First-principles data

* SrZnAl$_{3}$ (I4mm): r²SCAN resistivity × MFP, worst axis 55.9 ×10⁻¹⁶ Ω m²
* Ti$_{3}$Rh$_{12}$Sn (P4/mmm): r²SCAN N(E$_{F}$) 0.84 per eV per atom
* La2Mg (I4/mmm): r²SCAN average QTAIM charge of La 0.35 e, average QTAIM charge of Mg -0.69 e
* (NH$_{4}$)$_{2}$SnP$_{4}$O$_{13}$ (P-1): r2SCAN+rVV10 mean atoms-in-molecules (AIM) basin volume for N 15.4 Å^3, mean atoms-in-molecules (AIM) basin volume for H 2.6 Å^3, mean atoms-in-molecules (AIM) basin volume for Sn 9.4 Å^3, mean atoms-in-molecules (AIM) basin volume for P 2.9 Å^3, mean atoms-in-molecules (AIM) basin volume for O 16.3 Å^3
* Ba2SrSeO6 (Fm-3m): r²SCAN compression modulus 116 GPa
* La$_{5}$GaSn$_{2}$ (I4/mcm): r²SCAN spontaneous magnetization 0.12 T, spin polarization ratio at the Fermi level 44 %
* ordered Zr$_{0.5}$Ti$_{0.5}$Zn$_{3}$ (P-6m2): r²SCAN mean atoms-in-molecules (AIM) basin volume for Zr 14.7 Å^3, mean atoms-in-molecules (AIM) basin volume for Ti 11.6 Å^3, mean atoms-in-molecules (AIM) basin volume for Zn 16.0 Å^3
* CaScRh$_{2}$ (P4/mmm): r²SCAN wavelength at the reflectance minimum 400 nm, reflectance R(λ$_{dip}$) 29 %
* SrMg$_{2}$Pd$_{2}$ (I4/mmm): r²SCAN reflectance (λ = 450 nm) 54 %, reflectance (λ = 550 nm) 68 %, reflectance (λ = 633 nm) 73 %, reflectance (λ = 650 nm) 73 %
* CaAg$_{2}$(CO$_{3}$)$_{2}$ (R-3): r²SCAN distance between the nearest carbon and oxygen atoms 1.29 Å, distance between the nearest calcium and oxygen atoms 2.32 Å, distance between the nearest silver and oxygen atoms 2.39 Å
* PbS (I4/mmm): r2SCAN+SOC r2SCAN band gap with spin-orbit coupling 0.72 eV [expt.: PbS (cubic, Fm-3m): band gap 0.41 eV (298 K)]
* SrCa$_{2}$Ag$_{6}$ (P6/mmm): r²SCAN ε″ (interband, 3 eV) 3.8, ε″ (interband, 5 eV) 3.7
* Si$_{2}$As$_{2}$O$_{7}$ (P-1): r2SCAN+rVV10 C24 -1.6 GPa, C25 4.4 GPa, C26 -16.7 GPa, C34 -8.3 GPa, C35 -3.5 GPa, C36 -1.1 GPa
* YAg2Sn2 (I4/mmm): r²SCAN ħω_p (intraband, unscreened) 4.14 eV, lowest unscreened intraband plasma energy over electric-field directions 3.95 eV, first (lowest) plasmon energy 12.61 eV, localized surface plasmon resonance quality factor −ε$_{1}$/ε$_{2}$ at 633 nm 0.07, percentage of solar radiation absorbed by an opaque slab 44 %, visible light transmission (VLT) through a 10 nm film 28 %
* K3AgCu2Br8 (P-3m1): r2SCAN+U+rVV10 per-atom electron population of the occupied Br(4p) states 5.6, normalized first moment of the occupied Br 4p projected density of states about E$_{F}$ -2.20 eV
* Ba$_{2}$PdCu$_{3}$Ge$_{4}$ (P-4m2): r²SCAN N(E$_{F}$) 0.48 per eV per atom
* ScMgAu$_{4}$Al$_{2}$ (R-3m): r²SCAN Fermi-level DOS including spin-orbit effects 0.36 per eV per atom
* AgAuSe$_{4}$ (P2/c): r²SCAN E(VB) − E(VB−1) 0.00 eV
* CuNiInF$_{6}$ (P-31c): r2SCAN+U plasma frequency 0.75 eV, RMS Fermi velocity 1.50 ×10⁵ m/s, figure of merit ρ$_{0λ}$ 258 ×10⁻¹⁶ Ω m², plasma frequency along the direction where it is lowest 0.73 eV, largest intraband plasma frequency 0.76 eV, ρ$_{0λ}$ along the best axis 244 ×10⁻¹⁶ Ω m²
* ScSe$_{2}$ (C2/m): r²SCAN average electron effective mass 0.82 m₀
* Hf$_{3}$Ni$_{2}$PdAl$_{3}$ (P-62m): r²SCAN distance between the nearest palladium and aluminum atoms 2.52 Å, distance between the nearest nickel and aluminum atoms 2.59 Å, distance between the nearest hafnium and nickel atoms 2.72 Å
* K$_{2}$SiN$_{2}$ (Ibam): r2SCAN+SOC valence-band spin-splitting energy 0.00 meV, VB spin-splitting coefficient α 0.00 eV Å, conduction band spin-splitting energy 0.00 meV, SOC-induced spin-splitting parameter α (conduction band) 0.00 eV Å
* rutile-type vanadium(II) fluoride: r2SCAN+U V/N 12.5 Å^3/atom [expt.: volume 12.44 Å³/atom (diffraction)]
* PtSnS$_{3}$ (Pnma): r2SCAN+rVV10 mean atoms-in-molecules (AIM) basin volume for Pt 16.0 Å^3, mean atoms-in-molecules (AIM) basin volume for Sn 22.0 Å^3, mean atoms-in-molecules (AIM) basin volume for S 21.8 Å^3